NaSi3BO8 (P-1): theory against experiment

Bulk modulus. Calculations give 72.9 GPa with PBE0, 68.8 GPa with GGA-PBEsol, 76.1 GPa with DFT-LDA, 78.5 GPa with r2SCAN0, 68.3 GPa with GGA-PBE, 69.2 GPa with MS2, Reuss's bound, as under hydrostatic pressure, 77.4 GPa with r2SCANh, 73.8 GPa with HSEsol, 68.3 GPa with PBE+D3, Reuss's bound, as under hydrostatic pressure, 71.6 GPa with rVV10, Reuss's bound, as under hydrostatic pressure, 76.9 GPa with SCAN, 73.1 GPa with HSE, 79.7 GPa with HSE06+D3 and 65.1 GPa with vdW-DF-cx, Reuss's bound, as under hydrostatic pressure. Measurements give 68.7 GPa (triclinic feldspar, B ordered in T1o, high-pressure powder X-ray diffraction).

Density. Calculations give 2.82 g/cm³ with r2SCAN+rVV10, 2.78 g/cm³ with r²SCAN and 2.74 g/cm³ with GGA-PBEsol. Experiment gives 2.78 g/cm³ (reedmergnerite), 2.77 g/cm³ (reedmergnerite, calculated from unit cell, X-ray) and 2.776 g/cm³ (reedmergnerite).

Volume. Calculations give 11.47 Å³/atom with GGA-PBEsol, 11.22 Å³/atom with HSEsol, 11.63 Å³/atom with PBEsol, at 300 K with vibrations, on the crystal relaxed again in that, 11.49 Å³/atom with vdW-DF-cx, 10.97 Å³/atom with DFT-LDA, 11.47 Å³/atom with HSE, 11.46 Å³/atom with PBE0, 11.51 Å³/atom with rVV10, 11.47 Å³/atom with r2SCAN, at 300 K with vibrations, 11.79 Å³/atom with vdW-DF2, 11.3 Å³/atom with MS2, 11.08 Å³/atom with HSE06+D3, 11.82 Å³/atom with GGA-PBE and 11.31 Å³/atom with r²SCAN. Measurements give 11.33 Å³/atom (diffraction), 11.33 Å³/atom (diffraction) and 11.30 Å³/atom (diffraction).